DFT results

formula; symmetry; case; method; remark; result; experiment
hexagonal mercury(II) telluride; P63mc, no. 186; -; PBE+D3; without LO-TO splitting; top zone-centre optical mode 136 cm-1; HgTe (zinc blende, F-43m): highest zone-centre phonon = 116 cm⁻¹ (film, 1.5 K, resonant Raman scattering)
tetragonal yttrium scandium indium nitride (YSc2InN4); I-4m2, no. 119; ε_biax = +1.2% in the (110) plane; mBJ; -; calculated bandgap 1.65 eV; -
orthorhombic ordered PtIn1.5Al0.5; Cmmm, no. 65; ε_biax = -3% in the (001) plane; PET-MAD-S 1.6 (machine-learned potential); -; "strain energy per atom 15.23 meV atom⁻¹; mean in-plane stress (negative in compression) -4.350 GPa"; -
monoclinic diantimony trisulfide; C2/m, no. 12; +3% (001) biaxial strain, out-of-plane dimension fixed; PBE+rVV10L; -; calculated smallest valence-to-conduction band gap at the same k-point 0.738 eV; unstrained Sb2S3 (Pnma): smallest direct gap = 1.72 eV (single crystal, optical absorption)